DFT results

crystal, symmetry, case, functional, remark, result, lab value
BaIrIn4, Pmma, (102) surface, DFT (r2SCAN), -, E_surf 0.82 J m-2, -
Nb2Li4O5, Cmmm, -, DFT (r2SCAN), the magnetic order is undecided, largest atom-resolved magnetic moment 0.21 μB; saturation magnetic polarisation Js 0.00 T; absolute spin polarisation at the Fermi level 0.00 %; ferromagnetic stabilization energy relative to the lowest competing magnetic order -4 meV per magnetic atom, -
GaBa4O, Cmcm, -, DFT (r2SCAN), the magnetic order is undecided, largest atom-resolved magnetic moment 0.09 μB; saturation magnetic polarisation Js 0.01 T; absolute spin polarisation at the Fermi level 64 %, -
Er2Ti2O5S2, I4/mmm, -, hybrid DFT (HSE06), 4f levels left out, calculated band gap 1.82 eV, band gap = 1.94 eV
hexagonal WC, P-6m2, -, DFT (r2SCAN), -, density 15.62 g cm⁻³; energy relative to the most stable decomposition products -172 meV/atom; atomisation energy per atom 7.97 eV atom⁻¹; DOS(EF) 0.14 per eV per atom, "density = 15.6 g/cm³ (298 K), cohesive energy = 376 kcal/mol"
HgCu2GeSe2S2, C2, -, DFT (r2SCAN), -, compression modulus 69 GPa, -
NbTi2La2CsO10, P4mm, -, DFT (r2SCAN), -, shear modulus G 51 GPa; Young's modulus 129 GPa, -
sodalite-type Al6Sr4O12S, -, -, DFT (r2SCAN), -, magnetic moment 0.00 μB per atom, -
SmCsSiS4, P212121, -, r2SCAN+rVV10, -, compression modulus 27 GPa, -
Co2Al5, P63/mmc, -, DFT (r2SCAN), -, compression modulus 139 GPa, -
VCu3Se2S2, Cmm2, -, hybrid DFT (HSE06), -, HSE06 minimum same-k energy spacing from the lowest conduction band to the next near the conduction band minimum (up to 5 eV) 0.16 eV; HSE06 mean effective mass m* of the heavier charge carrier 2.20 m₀, -
ilmenite-type magnesium metagermanate, R-3, -, an optimally tuned hybrid (PBE-based), -, tuned fraction of short-range exact exchange 28.9 %; spread of the Wannier function used for tuning 0.86 Å², -
CdMg2O3, I4/mmm, -, r2SCAN+rVV10, -, compression modulus 160 GPa, -
FeV2O6, C2/m, -, r2SCAN+U, -, min. optical phonon freq. 131 cm^-1, -
PtTeBr2, P-1, -, r2SCAN+rVV10, -, density 7.47 g cm⁻³; energy relative to the most stable decomposition products 3 meV/atom; atomisation energy per atom 3.30 eV atom⁻¹, -
Na2InAlTe4, I-4, -, hybrid DFT (HSE06), -, calculated band gap 2.57 eV, -
CdCa2P2, Cmc21, -, hybrid DFT (HSE06), -, magnetic moment 0.00 μB per atom, -
Ta3Ni7, P-1, -, r2SCAN+rVV10, -, shear modulus G 75 GPa; Young's modulus 204 GPa, -
Sc6Se5, C2/m, -, DFT (r2SCAN), -, volume 21.3 A^3/atom, -
C6Te2F12, P21/c, (011) facet, DFT (r2SCAN), -, E_surf 0.03 J m-2, -
In3Sr2, Fdd2, -, G0W0 from r2SCAN, -, excited-electron lifetime at 2 eV from one-shot GW 6.3 fs; inelastic mean free path (IMFP) of 2 eV electrons from G₀W₀ 2.3 nm; inelastic mean free path (IMFP) of 5 eV electrons from G₀W₀ 0.5 nm; inelastic lifetime τ of 2 eV holes in the G0W0 approximation 2.2 fs; inelastic mean free path (IMFP) of 2 eV holes from G₀W₀ 0.8 nm, -
niobium tin carbide MAX phase, -, -, DFT (r2SCAN), -, product of bulk resistivity and electron mean free path 11.7 10⁻¹⁶ Ω m²; (ρλ)_min (best transport axis) 9.6 10⁻¹⁶ Ω m²; highest ρλ among the transport axes 21.1 10⁻¹⁶ Ω m²; current spin polarization (I_maj − I_min)/(I_maj + I_min) 0.00 %, -
V3SrO7, Pmmn, -, r2SCAN+DMFT at 600 K with no U on the anions, -, "threshold energy hν for an absorption coefficient of 5 per μm (insulator, DMFT) 2.0 eV; solar absorptance αs of the 200 nm insulating film (DMFT) 38 %; DMFT absorption coefficient at 633 nm 4.8 per μm; DMFT reflectance at 633 nm 14 %; energy gap of the paramagnetic state in the DFT+DMFT calculation of optical properties 1.4 eV", -
NdCu3Ga4O12, Im-3, -, r2SCAN+U, -, shear modulus G 116 GPa; Young's modulus 295 GPa, -